Calculated properties

Ni2Al2O5 in Pmma
functional: r2SCAN+U
total magnetic moment per atom: 0.00 μB per atom

AsTe in P21/m
functional: vdW-DF-cx
total magnetic moment per atom: 0.00 μB per atom

samarium nitride (SmN) in Fm-3m
functional: DFT-r2SCAN
remark: 4f moments left out
total magnetic moment per atom: 0.00 μB per atom
lab value: net moment 0.0175 μB/atom (roughly, with spin and orbital parts nearly cancelling)

scheelite lithium lutetium fluoride
functional: DFT-PBE
total magnetic moment per atom: 0.00 μB per atom

YPI in P2_1/c
functional: rVV10
total magnetic moment per atom: 0.00 μB per atom

MgV3O6 in P1
functional: r2SCAN+U
total magnetic moment per atom: 0.50 μB per atom

CsSb2S4 in P-1
functional: r2SCAN+rVV10
total magnetic moment per atom: 0.00 μB per atom

Li2ScGe in Fm-3m
functional: DFT-PBE
total magnetic moment per atom: 0.00 μB per atom

scandium selenite (Sc2(SeO3)3) in P6_3/m
functional: DFT-HSE06
total magnetic moment per atom: 0.00 μB per atom

thorium oxyfluoride (ThOF2) in P6_3/m
functional: DFT-r2SCAN
total magnetic moment per atom: 0.00 μB per atom

Sc2Al3Si in Amm2
functional: DFT-r2SCAN
total magnetic moment per atom: 0.00 μB per atom

Rb2MgTi5O12 in Imm2
functional: r2SCAN+rVV10
total magnetic moment per atom: 0.00 μB per atom